{"compound": "α-strontium disilicide", "system": "aluminum substituting for silicon, sublattice concentration 1/16", "method": "r2SCAN+SOC", "remark": "doubtful: it includes the strain energy of another functional's geometry", "substitutional energy [eV]": 0.07}
{"compound": "HfSSe", "space_group": "C2/m, No. 12", "system": "2D sheet, 3-layer", "method": "HSE06@PBE", "electron affinity (EA) [eV]": 4.71}
{"compound": "NbHfCN(11-20)", "space_group": "R3m, No. 160", "system": "d_slab = 9.6 Å", "method": "DFT (LDA)", "remark": "doubtful", "DOS within ~0.2 eV of EF [states/eV per atom]": 0.297}
{"compound": "CdMgSe2(110)", "space_group": "I-42d, No. 122", "system": "d_slab = 17.0 Å", "method": "PBE+D3", "electron affinity (EA) [eV]": 4.15}
{"compound": "chromium(II) iodide", "space_group": "Cmc2_1, No. 36", "system": "2D sheet, 1-layer-thick film", "method": "PBE+D3(BJ)", "ionization potential (IP) [eV]": 4.44}
{"compound": "TlAgTe(010)", "space_group": "Pnma, No. 62", "system": "d_slab = 4.8 Å", "method": "DFT (r2SCAN)", "electron affinity (EA) [eV]": 3.20}
{"compound": "SnPb5O8", "space_group": "P42212", "method": "optB86b-vdW", "remark": "doubtful: it includes the strain energy of another functional's geometry", "formation energy referenced to the P42/mbc phases of Pb3O4 and Sn3O4 [meV per atom]": -100.6}
{"compound": "Bi6Te6Se2S", "system": "2D sheet", "method": "DFT-PBE", "ionization potential (IP) [eV]": 5.47}
{"compound": "InSc4N5(010)", "space_group": "Immm, No. 71", "system": "d_slab = 9.1 Å", "method": "DFT-PBE", "E_surf [J/m²]": 1.04}
{"compound": "Zn3Hg3TeS2Se3", "space_group": "P31m, No. 157", "method": "PBEsol+U", "remark": "doubtful: it includes the strain energy of another functional's geometry", "formation energy referenced to the P3m1 phases of HgZnSSe and HgZnTeSe [meV per atom]": -0.180}
{"compound": "silicon nitride", "system": "(0001) surface slab, ~7 Å thick", "method": "HSE06@PBE", "electron affinity (EA) [eV]": 3.32}
{"compound": "SnAuPt3La2Si3", "space_group": "P1, No. 1", "method": "DFT-PBEsol", "ρ_calc [g/cc]": 10.67, "mean nearest-neighbor separation [angstrom]": 2.591, "a [angstrom]": 5.921, "cell parameter along the b axis [angstrom]": 5.924, "cell length c [angstrom]": 6.245, "mean nearest-neighbour (NN) distance of silicon for a coordination number of 4 [angstrom]": 2.461}
{"compound": "bismuth telluroiodide", "space_group": "P6_3mc, No. 186", "system": "2D sheet, 2-layer", "method": "r2SCAN+D4", "cleavage energy [J/m²]": 0.21}
{"compound": "rocksalt calcium sulfide", "space_group": "Fm-3m, No. 225", "experiment": "smallest direct gap 5.3 eV", "method": "AM05", "calculated minimum direct band gap [eV]": 3.068}
{"compound": "NiCoMn2(110)", "space_group": "P4/mmm, No. 123", "system": "d_slab = 4.0 Å", "method": "DFT-PBE", "remark": "doubtful: it includes the strain energy of another functional's geometry", "E_surf [J/m²]": 2.39}
{"compound": "TaTiC2", "space_group": "R-3m, No. 166", "system": "zirconium substituting for tantalum, sublattice concentration 1/8", "method": "DFT (r2SCAN)", "substitutional energy [eV]": -0.46}
{"compound": "Ni2GeSi(100)", "space_group": "P2_1, No. 4", "system": "d_slab = 4.6 Å", "method": "MACE-MPA-0 (machine-learned potential)", "E_surf [J/m²]": 0.79}
{"compound": "SnZr2SiO8(100)", "space_group": "I-4m2, No. 119", "system": "d_slab = 10.2 Å", "method": "rigid-ion Morse (force field)", "E_surf [J/m²]": 1.29}
{"compound": "γ-GaSe", "space_group": "R3m", "experiment": "GaSe (P63/mmc): volume 24.13 Å³/atom (diffraction)", "method": "PBE+D3(BJ)", "cell volume per atom [Å^3/atom]": 24.5}
{"compound": "Si5C", "space_group": "Imm2, No. 44", "method": "GFN1-xTB (tight binding)", "DOS within ~0.4 eV of EF [states/eV per atom]": 0.086}
{"compound": "delafossite copper indium oxide(11-20)", "space_group": "R-3m, No. 166", "system": "d_slab = 10.1 Å", "method": "DFT (r2SCAN)", "E_surf [J/m²]": 1.07}
{"compound": "SnSi3C4", "space_group": "R3m", "system": "B substituting for C (site 1 of 2), under -0.5% of biaxial strain in the (111) plane (on the ordered crystal's own axes), 1 in 16", "method": "HSEsol", "calculated widest band gap in the vicinity of the Fermi level [eV]": 1.587, "calculated energy gap between occupied and unoccupied states [eV]": 0.000}
{"compound": "ZnMgS2(11-20)", "space_group": "R3m, No. 160", "system": "d_slab = 5.8 Å", "method": "HSE06@PBE", "electron affinity (EA) [eV]": 2.94}
{"compound": "cadmium germanium nitride", "space_group": "P3m1, No. 156", "method": "SCAN", "remark": "doubtful", "DOS within ~0.4 eV of EF [states/eV per atom]": 0.096}